## Zn3HgTe3Se [Cm]
Stillinger-Weber (force field) results
compression modulus: 56 GPa

## GaZnMn6N2 [Fm-3m]
MACE-MPA-0 (machine-learned potential) results
compression modulus: 141 GPa

## AlInAsSb [Pmm2]
PET-OMat-S (machine-learned potential) results
compression modulus: 49 GPa

## TaNbC2 [P4/mmm]
MACE-MPA-0 (machine-learned potential) results
compression modulus: 362 GPa

## ScKRbCsH6 [F-43m]
PBE results
compression modulus: 18 GPa

## AlInCuMn [P4mm]
SevenNet-0 (machine-learned potential) results
compression modulus: 87 GPa

## Si4C2SnGe [I-4]
LDA results
compression modulus: 128 GPa

## Si5C3SnGe [Cm]
GFN1-xTB (tight binding) results
compression modulus: 112 GPa

## AgCo2Ta [P4/mmm]
MACE-MPA-0 (machine-learned potential) results
compression modulus: 209 GPa

## S [Pm-3m]
PBEsol+D3(BJ) results
compression modulus: 102 GPa
measured: S (orthorhombic, Fddd): bulk modulus = 7.7 GPa

## Sn2Zn4SiGeN8 [P1]
PET-OMAD-S+D3(BJ) (machine-learned potential) results
compression modulus: 169 GPa

## Mg8ZnCdO10 [R-3m]
SevenNet-l3i5 (machine-learned potential) results
compression modulus: 146 GPa

## Al3Th [P6_3/mmc]
PBEsol results
compression modulus: 91 GPa

## AlGa2As3 [Cmc2_1]
PET-OMAD-S (machine-learned potential) results
compression modulus: 67 GPa

## Ga2HgTe4 [I-42m]
r2SCAN results
compression modulus: 32 GPa

## ordered ZnTe0.25Se0.75 [P-43m]
PBE results
compression modulus: 52 GPa

## Al2GaB2N5 [Cm]
SevenNet-l3i5 (machine-learned potential) results
compression modulus: 228 GPa

## ordered InSe0.75S0.25 [C2/m]
PET-OMAD-S+D3(BJ) (machine-learned potential) results
compression modulus: 35 GPa

## SnTiPb2O6 [Fm-3m]
PBE results
compression modulus: 159 GPa

## AlBiTi2O6 [R3]
SevenNet-0 (machine-learned potential) results
compression modulus: 148 GPa

## HfMoN2 [P-6m2]
PBEsol results
compression modulus: 315 GPa

## ZnNi3Fe2 [P4/mmm]
PET-OMat-S (machine-learned potential) results
compression modulus: 165 GPa

## AlSb
PET-OMat-S (machine-learned potential) results
compression modulus: 49 GPa
measured: bulk modulus = 59.2 GPa (298 K, adiabatic)

## kesterite ZnCu2GeSe4
LDA results
compression modulus: 77 GPa

## ordered Hf0.25Zr0.75N [Pm-3m]
PBEsol results
compression modulus: 276 GPa

## ScGe2SbTe5 [P3m1]
LDA results
compression modulus: 48 GPa

## Mo4S5TeSe2 [Pm]
GFN1-xTB (tight binding) results
remark: doubtful: it relaxed to a cell whose proportions differ from the given one's by over 8%
compression modulus: 54 GPa

## zinc-blende AlN
PBEsol results
compression modulus: 200 GPa
measured: AlN (wurtzite, P63mc): bulk modulus = 220 GPa

## Ga3In3P5Sb [Pm]
PET-OMat-S (machine-learned potential) results
compression modulus: 59 GPa

## Ni2CuSn [Cmcm]
MACE-MPA-0 (machine-learned potential) results
compression modulus: 145 GPa

## Sn3SiGe2O12 [P2]
MACE-MPA-0 (machine-learned potential) results
compression modulus: 23 GPa

## Bi2S3 [C2/m]
PBE+D3(BJ) results
compression modulus: 37 GPa
measured: Bi2S3 (Pnma): bulk modulus = 36.6 GPa (pressure-volume equation of state)